DFT results

Q: What does PET-OMat-S (machine-learned potential) give for Al2 As3 Ga1 [Imm2] (at 3 GPa)?
A: The atomic volume is 23 Å3/atom.

Task: estimate the r²SCAN result for O8 Se1 Te3 [C2] (at 8 GPa).
Answer: atomic volume 13 Å3/atom
In experiments on O8 Se1 Te3 (P-1) at ambient pressure, the volume is 14.64 Å³/atom (diffraction).